Calculated properties

Formula, Symmetry, Method, Remark, Volume [Å³ per atom], expt.
Zr₂MnIn₂S₆, #12, PBEsol, not the ground state, 22.5, -
Mo₂W₃Ta₃, #71, PET-OMat-S (machine-learned potential), -, 16.8, -
AlNi₂Tm₂, #71, PET-OMat-S (machine-learned potential), -, 18.1, -
K₅H₃F₂, #12, PBEsol+D3, -, 20.0, -
MnFe₂GeN, #140, SevenNet-0 (machine-learned potential), -, 10.9, -
Bi₂La₂O₄TeSe, #6, HSE06, -, 22.0, -
Hg₂BeCdTe₄, #121, PET-MAD-S 1.6 (machine-learned potential), -, 31.6, -
AgRhPd, #10, r²SCAN, -, 15.2, -
Ag₅Au₆Ge, #71, r²SCAN, -, 17.4, -
TlRbI₂, #166, SevenNet-l3i5 (machine-learned potential), -, 48.4, -
SnSrS₂, #11, PBEsol, -, 25.6, -
Ni₃BaP₂, #12, PBEsol, -, 15.9, -
Ga₆As₃P₂Sb, #8, HSE06, -, 23.2, -
ZnLi₂SiSe₂Te₂, #5, HSE06, -, 25.4, -
In₂Ca₄O, #141, r²SCAN, -, 23.9, -
InAlY₃N₅, #44, SevenNet-0 (machine-learned potential), -, 13.4, -
Li₂AgAsTe₄, #121, PBEsol, -, 29.3, -
FePt8, I4/mmm, PBEsol, -, 14.7, -
WTa₂Ge₃Si₃, #5, PET-MAD-S 1.6 (machine-learned potential), -, 14.7, -
GaAlCu₂Ag₂Ti₂, #115, r²SCAN, -, 15.0, -
Pb₂Na₂S₃, #12, r²SCAN, -, 28.7, -
In2Al2PSbAs2, Cmm2, rSCAN, -, 26.3, -
In4TeSe2S, Pm, rev-vdW-DF2, -, 30.9, -
Pb₅S₂SeTe₂, #44, PBEsol, -, 29.3, -
silver chloride (AgCl), #160, r²SCAN, -, 26.7, AgCl (Fm-3m): volume = 21.33 Å³/atom (diffraction)
Al₃Ga₂PdMg₃, #189, r²SCAN, -, 17.7, -
In2Al3P5, C2, r²SCAN, -, 22.4, -
Pt₃W, #139, MACE-MPA-0 (machine-learned potential), -, 15.5, -
La₆SbBi₅, #12, PET-OMAD-S (machine-learned potential), doubtful: it relaxed to a cell whose proportions differ from the given one's by over 8%, 35.5, -
Sc4TaS2, Cmcm, r²SCAN, -, 20.3, -
Ag₈Rh, #139, PBEsol, -, 16.2, -
W₅Ta₂, #12, PET-OMAD-S (machine-learned potential), -, 16.2, -